Calculations on silver(II) oxide (AgO) (P4_2/mmc, tetragonal) with DFT (PBEsol) yield a near-Fermi-level density of states (DOS, window half-width ≈ 0.2 eV) of 0.439 states/eV per atom, an average vF of 3.603 10⁵ m/s, an isotropically averaged Drude plasma energy of 3.408 eV, a ħω_p,ab of 3.019 eV, a c-axis Drude plasma frequency of 4.075 eV and a direction-averaged ρλ of 16.95 10⁻¹⁶ Ω m². With r2SCAN meta-GGA, we obtain for TiCu3Zn4 (P4/mmm) a near-Fermi-level density of states (DOS, window half-width ≈ 0.2 eV) of 0.492 states/eV per atom. Calculations on Cr4N (Cmmm, orthorhombic) (at 7.5 GPa) with DFT-LDA yield a near-Fermi-level density of states (DOS, window half-width ≈ 0.2 eV) of 1.081 states/eV per atom. With DFT (PBEsol), we obtain for CN3Nb4 (Cmm2, orthorhombic) a near-Fermi-level density of states (DOS, window half-width ≈ 0.2 eV) of 0.395 states/eV per atom, a polycrystalline shear modulus in the Voigt-Reuss-Hill approximation of 200.5 GPa, a Young's modulus E in the Hill approximation of 498.7 GPa, a VRH Poisson's ratio of 0.244, a longitudinal acoustic velocity (polycrystalline average) of 8.499 km/s and a transverse sound velocity vt of the polycrystalline aggregate of 4.947 km/s. Calculations on Ti3Au2NiGaAl2 (Amm2) with HSE12s yield a near-Fermi-level density of states (DOS, window half-width ≈ 0.2 eV) of 0.386 states/eV per atom. Calculations on CNTi3V (Imm2, orthorhombic) with r2SCAN meta-GGA yield a near-Fermi-level density of states (DOS, window half-width ≈ 0.2 eV) of 0.494 states/eV per atom, an isotropically averaged Drude plasma energy of 2.334 eV and a direction-averaged ρλ of 26.46 10⁻¹⁶ Ω m². With HISS, we obtain for Mn4GaC (I422) (remark: not the ground state; doubtful) a near-Fermi-level density of states (DOS, window half-width ≈ 0.2 eV) of 0.314 states/eV per atom. With MS0, we obtain for InLa7 (Fm-3m, cubic) (+1.5% uniaxial strain along [110]) a near-Fermi-level density of states (DOS, window half-width ≈ 0.2 eV) of 1.253 states/eV per atom, a strain energy Es of 0.631 meV/atom and a uniaxial tensile stress (negative in compression) of 0.506 GPa. With SCAN, we obtain for HfSnS2Te2 (P3m1) (+3% uniaxial strain along [11-20]) a near-Fermi-level density of states (DOS, window half-width ≈ 0.2 eV) of 0.176 states/eV per atom. With DFT-LDA, we obtain for HfSe2Te2Ti (Pm, monoclinic) (+1% biaxial strain in the (100) plane) a near-Fermi-level density of states (DOS, window half-width ≈ 0.2 eV) of 0.339 states/eV per atom. Calculations on Pt8Re (I4/mmm, tetragonal) with DFT-LDA yield a near-Fermi-level density of states (DOS, window half-width ≈ 0.2 eV) of 1.253 states/eV per atom. Calculations on Cd5CuPd2 (Cmmm, orthorhombic) (on the lattice of Pd2Cd5Au) with DFT (PBEsol) yield a near-Fermi-level density of states (DOS, window half-width ≈ 0.2 eV) of 0.333 states/eV per atom. Calculations on CuRhScZr (F-43m, cubic) with TM yield a near-Fermi-level density of states (DOS, window half-width ≈ 0.2 eV) of 0.744 states/eV per atom and an average vF of 3.937 10⁵ m/s. With HSE03+SOC, we obtain for eta-AuSn4 (Ccce) (-0.8% biaxial strain in the (001) plane) a near-Fermi-level density of states (DOS, window half-width ≈ 0.2 eV) of 0.405 states/eV per atom, a strain energy Es of 1.056 meV/atom and a mean biaxial stress (tension positive) of -0.884 GPa. With PBEsol+SOC, we obtain for AuIrNiTa (I-4m2, tetragonal) a near-Fermi-level density of states (DOS, window half-width ≈ 0.2 eV) of 0.460 states/eV per atom. With DFT (PBEsol), we obtain for AlAsPSb (R3m, rhombohedral) a near-Fermi-level density of states (DOS, window half-width ≈ 0.2 eV) of 0.326 states/eV per atom. With r2SCAN meta-GGA, we obtain for AgGaPdPt (I4/mmm, tetragonal) (+2% biaxial strain in the (001) plane) a near-Fermi-level density of states (DOS, window half-width ≈ 0.2 eV) of 0.289 states/eV per atom, a strain energy Es of 5.649 meV/atom and a mean biaxial stress (tension positive) of 2.657 GPa. With DFT (PBEsol), we obtain for CGe4Si5 (I-4m2, tetragonal) (at 3 GPa) a near-Fermi-level density of states (DOS, window half-width ≈ 0.2 eV) of 0.090 states/eV per atom. Calculations on CGe2Pb2Sn (I-4m2, tetragonal) (+1.8% shear strain between [001] and [110]) with r2SCAN meta-GGA yield a near-Fermi-level density of states (DOS, window half-width ≈ 0.2 eV) of 0.234 states/eV per atom, a strain energy Es of 0.971 meV/atom and a shear stress of 0.652 GPa. Calculations on tetrapalladium sulfide (Pd4S) (P-42_1c, tetragonal) (+2% uniaxial strain along [110]) with r2SCAN meta-GGA yield a near-Fermi-level density of states (DOS, window half-width ≈ 0.2 eV) of 0.511 states/eV per atom, a strain energy Es of 2.106 meV/atom and a uniaxial tensile stress (negative in compression) of 2.231 GPa. With SG4, we obtain for SrNi2Ge2 (I4/mmm) a near-Fermi-level density of states (DOS, window half-width ≈ 0.2 eV) of 0.643 states/eV per atom. Calculations on BiYZr (I4/mmm, tetragonal) with TM yield a near-Fermi-level density of states (DOS, window half-width ≈ 0.2 eV) of 0.971 states/eV per atom. With HSE06 hybrid DFT, we obtain for Mg5InAl (P4/mmm) (remark: doubtful: the k-mesh, or the interpolation on it, may be too coarse) a near-Fermi-level density of states (DOS, window half-width ≈ 0.2 eV) of 0.300 states/eV per atom. Calculations on Ba2CoCu2O2S2 (I4/mmm, tetragonal) (at 3 GPa) with DFT (PBEsol) yield a near-Fermi-level density of states (DOS, window half-width ≈ 0.2 eV) of 0.338 states/eV per atom, a spin polarisation near the Fermi level of -56.59 % and a largest atomic spin magnetic moment of 1.737 μB. When Ba2CoCu2O2S2 (I4/mmm) at ambient pressure is measured, the ordered moment is 4.45 μB (for Co, powder neutron diffraction). With optB88-vdW, we obtain for AlAs2In3Sb2 (R3m, rhombohedral) a near-Fermi-level density of states (DOS, window half-width ≈ 0.2 eV) of 0.041 states/eV per atom. With HSE06 hybrid DFT, we obtain for Ru3Zn (Pmmm, orthorhombic) a near-Fermi-level density of states (DOS, window half-width ≈ 0.2 eV) of 0.613 states/eV per atom, an average vF of 5.598 10⁵ m/s, a polycrystalline shear modulus in the Voigt-Reuss-Hill approximation of 131.5 GPa, a Young's modulus E in the Hill approximation of 339.9 GPa, a VRH Poisson's ratio of 0.292 and a longitudinal acoustic velocity (polycrystalline average) of 6.252 km/s. Calculations on SiC (P63/mmc) with r2SCAN meta-GGA yield a near-Fermi-level density of states (DOS, window half-width ≈ 0.2 eV) of 0.088 states/eV per atom and a structural energy difference relative to the P63mc form of 860.6 meV/atom. With r2SCAN meta-GGA, we obtain for NiPt (R-3m, rhombohedral) (-1% biaxial strain in the (11-20) plane) a near-Fermi-level density of states (DOS, window half-width ≈ 0.2 eV) of 0.631 states/eV per atom, an average vF of 5.370 10⁵ m/s, a spin polarisation near the Fermi level of -44.89 %, a largest atomic spin magnetic moment of 0.973 μB, a strain energy Es of 3.420 meV/atom and a mean biaxial stress (tension positive) of -4.077 GPa. Experimentally, unstrained Ni0.5Pt0.5 (alloy, Fm-3m) has an ordered moment of 0.28 μB (for Ni, magnetic diffuse neutron scattering). With BLYP, we obtain for Hf4HgPd (P4/mmm, tetragonal) a near-Fermi-level density of states (DOS, window half-width ≈ 0.2 eV) of 0.732 states/eV per atom, a polycrystalline shear modulus in the Voigt-Reuss-Hill approximation of 38.94 GPa, a Young's modulus E in the Hill approximation of 104.3 GPa, a C11 of 173.7 GPa, a C12 of 61.32 GPa and a C13 of 96.61 GPa. With optB86b-vdW, we obtain for Hf3S2SeTe3 (R3) a near-Fermi-level density of states (DOS, window half-width ≈ 0.2 eV) of 0.178 states/eV per atom. With HSE06 hybrid DFT, we obtain for SnV2 (I4/mmm, tetragonal) (at 3 GPa) a near-Fermi-level density of states (DOS, window half-width ≈ 0.2 eV) of 0.452 states/eV per atom and an average vF of 4.472 10⁵ m/s. With DFT-LDA, we obtain for AlOV2 (P6_3/mmc, hexagonal) a near-Fermi-level density of states (DOS, window half-width ≈ 0.2 eV) of 0.746 states/eV per atom.